Li9W11N20 (C2/m) | DFT (r2SCAN) | E_form -0.79 eV per atom
Pd₅Te₆ (P-31m) | DFT (r2SCAN) | E_form -0.34 eV per atom
CuHgBe₂InTe₅ (C222₁) | hybrid DFT (HSE06) | E_form -0.39 eV per atom
Cs₁₆Li₁₆Co₇O₂₈(BO₃)F (P1) | r2SCAN+U | E_form -1.71 eV per atom
ullmannite-type PdSbS (P213) | DFT (r2SCAN) | E_form -0.45 eV per atom
CuP3 (I-42d) | HSEsol | E_form -0.10 eV per atom
PaHf₂O₂N₃ (Cmcm) | hybrid DFT (HSE06) | E_form -2.53 eV per atom
ordered CoSb₀.₅As₀.₅ (P-6m2) | r2SCAN+rVV10 | E_form -0.07 eV per atom
rhombohedral germanium(II) telluride | r2SCAN+rVV10 | E_form -0.04 eV per atom; vs observed: formation enthalpy = -7.8 kcal/mol, or -0.169 eV/atom (298 K)
GeSe (P213) | DFT (r2SCAN) | E_form -0.17 eV per atom; vs observed: GeSe (Pnma): formation enthalpy = -50.3 kJ/mol (298.15 K)
Ca₂Pt₈P (Amm2) | DFT (r2SCAN) | E_form -0.79 eV per atom
KHf₃N₄ (P6₃mc), spin-unpolarized | DFT (r2SCAN) | E_form -1.59 eV per atom
Zn₃Ge₇P₆ (I-43m) | DFT (r2SCAN) | E_form -0.21 eV per atom
MnPO₄ (manganese(III) orthophosphate) (Cmcm) | r2SCAN+U | E_form -2.33 eV per atom
SrMgSbI (P3m1) | DFT (r2SCAN) | E_form -1.24 eV per atom
Ca₃YCu₃O₆Cl₂ (I4mm) | r2SCAN+rVV10 | E_form -2.33 eV per atom
delta-NiIn | DFT (r2SCAN) | E_form -0.11 eV per atom; vs observed: NiIn (P6/mmm): formation enthalpy = -47.3 kJ/mol (at 298 K)
ZrTa4As (P4/nmm) | DFT (PBEsol) | E_form -0.24 eV per atom
SiS2 (P-31c) | r2SCAN+D4 | E_form -0.65 eV per atom; vs observed: SiS2 (Ibam): formation enthalpy = -250.6 kJ/mol (298 K)
CaCo3Ti4O12 (Im-3) | r2SCAN+U | E_form -2.71 eV per atom
CsZr₈W₆₀Bi₈ (Cmmm) | r2SCAN+rVV10 | E_form -0.04 eV per atom
chlorargyrite (silver monochloride) | DFT (r2SCAN) | E_form -0.64 eV per atom; vs observed: formation enthalpy = -0.658 eV/atom (298 K)
Sc₃Ti₃N₅ (Cm) | DFT (r2SCAN) | E_form -1.91 eV per atom
Bi24Cu7MnO48 (C2) | r2SCAN+U | E_form -1.19 eV per atom